First-principles data

At the GGA-PBEsol level, CaMgS₂ (P4/mmm, No. 123) shows a harmonic mean of the directional hole effective masses of 0.439 m_0, a G_VRH of 45.62 GPa, an E_Hill of 111.9 GPa, an energy relative to the R3̄m phase of 47.29 meV/atom and a Poisson's ratio (Hill) of 0.226. According to GGA-PBEsol, Au10InSn (C2/m) (remark: without LO-TO splitting) has a highest optical phonon frequency at Γ of 150 1/cm. At the PET-OMAD-S (machine-learned potential) level, Pd₃Cu (Pmmm, No. 47) shows an E_form of -0.04 eV per atom. At the TM level, SrCuCl4 (I4/mcm) (remark: not the ground state) shows an atomic volume of 24.4 Å³/atom. According to PET-OMat-S (machine-learned potential), Ti₄RuPd (P4/mmm, No. 123) has a lowest optical-branch frequency at the BZ center (negative for an imaginary mode) of 100.2 1/cm. At the r2SCAN meta-GGA level, NiPtF₆ (R3̄, No. 148) (biaxial ε∥ = -0.75%, (101̄0) plane) shows an atomic volume of 11.8 Å³/atom. Experimentally, unstrained NiPtF6 (R-3) has a volume of 12.00 Å³/atom (diffraction). According to GGA-PBEsol, KHf₂N₃ (P3̄m1, No. 164) has an atomic volume of 13.6 Å³/atom. At the BEEF-vdW level, InCuSb (F-43m) (on the lattice of AgCuSb) (remark: doubtful) shows a density of states within about 0.2 eV of the Fermi energy of 0.395 states/eV per atom and a ⟨vF⟩ of 10.27 10⁵ m/s.